Simulation summary

LDA predicts that an isolated sheet of monoclinic indium(II) selenide (number of layers: 4) has a theoretical band gap of 1.18 eV. In experiments on InSe (layered, R3m), the band gap is 1.25 eV (few layers, 300 K, photocurrent spectroscopy).
PBE gives an isolated sheet of WNbS$_{4}$ a theoretical band gap of 0.00 eV.
r2SCAN predicts that the (010) face of monoclinic In$_{3}$PAsSb (space group Cm) (slab thickness = 4.4 Å) has a theoretical band gap of 1.77 eV.
HSE06@PBE gives the (111) face of vacancy-ordered double perovskite rubidium hexaiodoplatinate(IV) (slab thickness = 19.3 Å) a theoretical band gap of 1.28 eV. Experiment gives bulk Rb2PtI6 (Fm-3m) a band gap of 1.33 eV (powder).
PBE gives a (100) surface slab of Al$_{4}$Ti (thickness ≈ 11 Å, indexed as {210} in the underlying cubic cell, Ru substituted for the outermost Al) a theoretical band gap of 0.00 eV.
GLLB-SC gives an isolated sheet of monoclinic HfSSe (space group Cm) (1L) a theoretical band gap of 1.76 eV.
HSE06 gives orthorhombic SnHfGeSiO$_{8}$ (space group Imm2) a theoretical band gap of 3.82 eV.
HSE06@PBE gives the (010) facet of Cd3SSeTe (space group Cm) (4.3-Å-thick slab) a theoretical band gap of 2.82 eV.
HSE03 gives a (0001) surface slab of magnesium metatitanate (≈9 Å thick, Mg → Sn substitution at the outermost Mg sites) a theoretical band gap of 3.77 eV.
PBE gives the (010) face of monoclinic GaCa$_{4}$LiAs$_{4}$ (space group Cm) (slab thickness = 4.2 Å) a theoretical band gap of 1.05 eV.
HSE06@PBE gives an isolated sheet of 1T-hafnium(IV) selenide (space group P$\bar{3}$m1) (1L) a theoretical band gap of 1.31 eV. Experiment gives HfSe2 (P-3m1) a band gap of 1.13 eV (n-type).
PBEsol gives the (010) face of monoclinic Al$_{3}$Cu$_{2}$ (space group C2/m) (slab thickness = 17.5 Å) a theoretical band gap of 0.00 eV.
PBE0@PBE gives orthorhombic ordered Hf$_{0.5}$Zr$_{0.5}$O$_{2}$ (space group Cmmm) a theoretical band gap of 6.42 eV.
r2SCAN predicts that In3GaAlSb5 (space group Pm) has a theoretical band gap of 0.26 eV.
SCAN predicts that the (11-20) surface of LiGaGe (space group P63mc) (8.4 Å film) has a theoretical band gap of 0.00 eV.
r2SCAN gives the (001) face of rocksalt gallium(III) nitride (slab thickness = 8.4 Å) a theoretical band gap of 0.75 eV. As measured, bulk GaN (2H, P63mc) has a band gap of 3.4 eV.
r2SCAN predicts that a two-dimensional crystal of VWS4 has a theoretical band gap of 0.00 eV.
PBE gives orthorhombic ordered In$_{0.5}$Ga$_{0.5}$P (space group Amm2) a theoretical band gap of 0.81 eV. When In0.5Ga0.5P (alloy, F-43m) is measured, the band gap is 1.9 eV (295 K).
r2SCAN gives an isolated sheet of Sn$_{2}$GeTe$_{5}$Se a theoretical band gap of 0.00 eV.
r2SCAN predicts that monoclinic NbTaTi$_{2}$O$_{8}$ (space group Pm) has a theoretical band gap of 0.00 eV.
RPBE gives the (11$\bar{2}$0) face of rhombohedral Cd$_{3}$MgSSe$_{3}$ (space group R3m) (slab thickness = 8.5 Å) a theoretical band gap of 2.06 eV.
PBE predicts that the (100) surface of FeCoN (space group Pmn21) (4.2 Å film) has a theoretical band gap of 0.00 eV.
PBEsol gives brookite (titania) a theoretical band gap of 2.29 eV. Measurements on it find a band gap of 3.2 eV (brookite, direct).
revPBE+D3(BJ) gives rhombohedral BiAuAsBr (space group R3m) a theoretical band gap of 0.00 eV.
PBEsol+D3(BJ) predicts that the (0001) face of beta-trisilicon tetranitride (slab thickness = 5.8 Å) has a theoretical band gap of 2.28 eV. In the lab, bulk Si3N4 (amorphous) shows a band gap of 5.0 eV (approximate value).
optB88-vdW gives the (11$\bar{2}$0) face of rhombohedral InBP$_{2}$ (space group R3m) (slab thickness = 5.4 Å) a theoretical band gap of 0.16 eV.
HSE06@PBE predicts that the (10$\bar{1}$0) face of 2H-carborundum (d$_{slab}$ = 10.7 Å, hydrogen termination) has a theoretical band gap of 3.73 eV. Experiment gives bulk SiC (2H, P63mc) a band gap of 3.2 eV.
r2SCAN predicts that a (001) surface slab of CuAsS (≈11 Å thick, As → Li substitution at the outermost As sites) has a theoretical band gap of 0.23 eV.
rev-vdW-DF2 gives an isolated sheet of tetragonal Fe$_{2}$PBr (space group P4mm) (number of layers: 3) a theoretical band gap of 0.00 eV.
PBEsol predicts that monoclinic zinc tin trioxide (space group C2/m) has a theoretical band gap of 0.74 eV. In experiments on ZnSnO3 (R-3), the optical gap is 3.7 eV (at an unstated temperature, by optical absorption).
HSE06@PBE gives orthorhombic zirconium orthogermanate (space group Cmmm) a theoretical band gap of 3.23 eV.
PBEsol0 predicts that BaTeS2 (space group P-421m) has a theoretical band gap of 2.81 eV.